First-principles data

## CaMoO₄ (P4/nbm)
HSE results
unit cell dimension a: 5.622 Å
c: 4.938 Å
ρ: 4.255 g cm⁻³
mean nearest-neighbour distance: 1.888 Å
average distance between Ca and its 8 nearest neighbours: 2.476 Å
measured: CaMoO4 (tetragonal, I41/a): density = 4.35 g/cm³ (298 K)

## CoCuC₈N₁₂ (Cmmm)
r²SCAN results
remark: not the ground state; doubtful
maximum site-projected spin moment: 2.477 μ_B

## PtB (P3̄m1), (101̄0)-oriented surface, 15.9 Å slab
GGA-PBEsol results
DOS near EF (about ±0.2 eV): 0.185 states/eV per atom

## LiO (P4₂/mnm)
MACE-MPA-0 (machine-learned potential) results
volume per atom: 10 Å³/atom
measured: LiO (P63/mmc): volume = 8.47 Å³/atom (diffraction)